Calculated properties

Q: What does HSE06@PBE give for Sr2Ca2Bi2O (Imm2)?
A: The computed Eg is 1.49 eV.

Q: What does r2SCAN give for Ca4PSbO (Amm2) (Amm2 order with 67% unlike pairs)?
A: The effective mass of electrons is 0.28 m_e.

Task: estimate the r²SCAN+rVV10 result for Ge2C3 (R3m) (external pressure of 4 GPa).
Answer: DOS within ~0.2 eV of EF 0.150 states/eV per atom

Q: What does r2SCAN give for rock-salt CsBr (Fm-3m)?
A: The volume is 49.0 Å^3/atom.

Task: estimate the PBE+SOC result for a nanosheet of tin oxide (SnO).
Answer: computed Eg 3.05 eV

Task: estimate the r2SCAN result for double perovskite Sr2MnMoO6 (P21/c).
Answer: total magnetic moment per atom 0.00 Bohr magnetons per atom

Q: What does PET-MAD-S 1.6 (machine-learned potential) give for cadmium zinc sulfide (CdZnS2) (P3m1) (-1% isotropic strain within the (0001) plane)?
A: The volume is 22.1 Å^3/atom.

Task: estimate the PBEsol result for indium aluminum nitride (InAlN2) (P3m1).
Answer: unit-cell edge length a 3.307 Å, unit-cell parameter c 5.449 Å, mass per unit volume 5.463 g/cm³, average distance from each atom to its closest neighbor 1.953 Å, d_min(Al–first shell) 1.866 Å and maximum first-shell Al–neighbour separation r_max 1.985 Å

Q: What does vdW-DF2 give for body-centered cubic Pd?
A: The volume is 17.3 Å^3/atom.
When Pd (Fm-3m) is measured, the volume is 14.75 Å³/atom (diffraction).

Task: estimate the PBE result for cubic SrTiO3 (Pm-3m) (+3% isotropic strain within the (001) plane).
Answer: lowest ω_opt(Γ) (< 0 if imaginary) -262.7 1/cm and mean electronic dielectric constant ε∞ 6.381
Measurements on unstrained SrTiO3 (Pm-3m) find an electronic permittivity of 5.8 (powder, infrared reflectivity fit).

Task: estimate the PBEsol result for ScGaAl2N4 (P-42m).
Answer: volume 11.6 Å^3/atom

Q: What does rVV10 give for MgGe2SnO5 (P3m1)?
A: The volume is 15.1 Å^3/atom.

Q: What does PBE give for TaNbCo4 intermetallic (P-3m1) (-1% isotropic strain within the (0001) plane)?
A: The total magnetic moment per atom is 0.23 Bohr magnetons per atom.

Task: estimate the r2SCAN result for tantalum tungsten molybdenum carbide (TaW2Mo2C5) (P-6m2).
Answer: mass per unit volume 12.56 g/cm³, average distance from each atom to its closest neighbor 2.194 Å, unit-cell edge length a 2.934 Å and unit-cell parameter c 28.39 Å

Q: What does PBE give for K4Cd2CS2 (P4/mmm) (external pressure of 2 GPa)?
A: The unit-cell edge length a is 4.866 Å, the unit-cell parameter c is 9.742 Å, the mass per unit volume is 3.293 g/cm³, the average distance from each atom to its closest neighbor is 2.839 Å, the d_min(S–first shell) is 3.039 Å and the maximum first-shell S–neighbour separation r_max is 3.049 Å.

Task: estimate the PW91 result for wurtzite SnC (+0.75% isotropic strain within the (0001) plane).
Answer: effective mass of electrons 0.07 m_e

Q: What does MACE-MPA-0 (machine-learned potential) give for Pb2Ge2SeTe3 (Pmmm)?
A: The volume is 30.4 Å^3/atom.

Task: estimate the SevenNet-l3i5 (machine-learned potential) result for hafnium palladium nickel germanide (HfPdNi2Ge2) (P4mm) (shear strain of +3.6% between the [100] and [001] directions).
Answer: energy relative to the unstrained structure -0.675 meV per atom and σ_shear -0.335 GPa

Q: What does PBEsol give for nickel tantalum oxide (NiTa2O6) (P-1)?
A: The total magnetic moment per atom is 0.22 Bohr magnetons per atom.

Q: What does HSE06@PBE give for sodium lithium niobium oxide (NaLiNb2O6) (R3) (+3.6% isotropic strain within the (0001) plane)?
A: The computed Eg is 4.88 eV.

Q: What does LDA give for HfZr intermetallic (P-6m2)?
A: The DOS within ~0.2 eV of EF is 1.011 states/eV per atom and the average Fermi velocity is 3.142 10⁵ m/s.

Task: estimate the RPBE result for Y2CdSe4 (Fd-3m) (at 0.5 GPa).
Answer: effective mass of electrons 0.17 m_e

Task: estimate the PBE+D4 result for Ag6GaSb (Pmm2) (-2.25% uniaxial strain along [100], other dimensions held).
Answer: DOS within ~0.2 eV of EF 0.289 states/eV per atom

Q: What does r2SCAN give for TaSiC2 (P63mc)?
A: The formation energy per atom is -0.11 eV/atom.